First-principles data

r²SCAN gives Ag5In2 in P-1 a volume per atom of 19 Å³ per atom.

evGW0@PBEsol gives MgZn5S6 in C222 (-2% [001] uniaxial strain) an absorption edge at α = 10 μm⁻¹ of 5.013 eV, a reflectance (589 nm) of 15.12 %, a refractive index n (λ = 589 nm) of 2.273, an extinction coefficient k at 589 nm of 0.000, a refractive index n (λ = 193 nm) of 2.985 and an extinction coefficient k at 193 nm of 0.838.

optPBE-vdW predicts that Y4Si5Ge3 in C2 (in the unit cell of Y4Sn3Si5) has a N(E) within ~0.4 eV of EF of 0.449 states/eV per atom.

B3PW91 gives C4Cl4S3 in P-1 (under 3 GPa) a calculated electronic band gap of 3.2 eV.

HSE06 gives Ga3AlBP5 in R3m a calculated electronic band gap of 1.5 eV.

r²SCAN predicts that Co3Ge2S2 in R-3m has a total magnetic moment per atom of 0.1 μ_B/atom.

PBEsol gives Ir2NiCu5 in C2/m an average distance from the Ir site to its 14 nearest neighbors of 2.690 Å.

LDA predicts that Mo7Ru in Im-3m (on the lattice of V7Ru) has a N(E) within ~0.2 eV of EF of 0.884 states/eV per atom.

PBEsol predicts that Eu2H3F in P-3m1 has a volume per atom of 12 Å³ per atom.

GAM gives TiCoPtZn in F-43m (remark: not the ground state) a volume per atom of 14 Å³ per atom.

SevenNet-0 (machine-learned potential) gives PdNiInSb in P4mm (remark: without LO-TO splitting) a highest Γ-point phonon frequency of 201 cm⁻¹.

HSE06+D3 gives C9H11NO3 in P1 an electron band mass of 2.46 mₑ.

HSE06+D3(BJ) predicts that Cu2As2SeS in Pc has a calculated electronic band gap of 0.0 eV.

r²SCAN gives Mn5S6 in P-31c (remark: not the ground state) a total magnetic moment per atom of 2.1 μ_B/atom.

PET-OMat-S (machine-learned potential) gives Cu3SbSe4 in Amm2 a volume per atom of 22 Å³ per atom. Experimentally, Cu3SbSe4 (I-42m) has a volume of 22.59 Å³/atom (diffraction).

CHGNet 0.3.0 (machine-learned potential) gives Al2Ti2O7 in Fd-3m a volume per atom of 10 Å³ per atom.

MEAM (force field) gives Ni2Co7 in Immm (biaxially strained by +2% in the (100) plane) a volume per atom of 11 Å³ per atom.

HSE12s+SOC predicts that CaAg in Pm-3m has a calculated electronic band gap of 0.0 eV.

PBEsol gives Co3PtCu in R3m (under 2.5 GPa) a total magnetic moment per atom of 1.1 μ_B/atom.

PBEsol gives CrS in P63/mmc (remark: not the ground state) a ⟨vF⟩ of 3.095 10⁵ m/s, a spin polarization near the Fermi level of 0.72 %, a largest local spin magnetic moment μ_spin of 2.263 μB, an E_MAE (easy axis > 0) of -0.048 meV/atom, a magnetocrystalline anisotropy energy density (positive for an easy axis) of -0.575 MJ/m³ and an orbital moment m_orb of the most strongly magnetic element of -0.007 μB. Experiment gives CrS (monoclinic, C2/c) an ordered moment of 3.4 μB (for Cr, neutron diffraction).

RPA@r2SCAN predicts that Co2Al2Sn in P-3m1 has an E_f of -0.2 eV/atom.

r2SCAN0 gives RbMgBiCl6 in P312 a calculated lowest direct bandgap of 6.088 eV and a median energy of optical excitations of 11.01 eV.

r²SCAN gives Nb7Ni in R-3m (+0.5% uniaxial strain along [11-20]) a N(E) within ~0.4 eV of EF of 0.941 states/eV per atom, an energy relative to the unstrained structure of 0.166 meV/atom and a uniaxial stress σ (positive in tension) of 0.656 GPa.

SevenNet-0 (machine-learned potential) gives Hf5C4N in R-3m (remark: without LO-TO splitting) a highest Γ-point phonon frequency of 649 cm⁻¹.

r2SCAN+D3(BJ) gives Ge2H6O2Se in Cmcm (in the unit cell of Ge2H6O2S) (remark: doubtful) an electron band mass of 0.85 mₑ.

r²SCAN gives BaAu2O2 in I4_1/amd a calculated lowest direct bandgap of 1.978 eV.

PBEsol predicts that AgCu4 in P4_2/m has a N(E) within ~0.4 eV of EF of 0.286 states/eV per atom.

rMS-RPBEl predicts that CrIr4 in I4/m has a N(E) within ~0.2 eV of EF of 0.917 states/eV per atom.

rev-vdW-DF2 gives NaCaTlSi in F-43m a lowest optical phonon frequency at Γ (imaginary shown as negative) of 67.94 cm⁻¹.

r²SCAN gives Sr3Bi2 in P-3m1 a mass per unit volume of 5.533 g/cm3, an avg. NN distance rNN of 3.402 Å, a lattice constant a of 5.636 Å, a lattice parameter c of 7.428 Å and a smallest separation between any bismuth atom and another atom of 3.346 Å.

r²SCAN predicts that Sc4P3S in Cmmm (biaxially strained by -0.8% in the (100) plane) has a volume per atom of 18 Å³ per atom.

TASK predicts that SmHO2 in P2_1/m has a largest local spin magnetic moment μ_spin of 4.902 μB.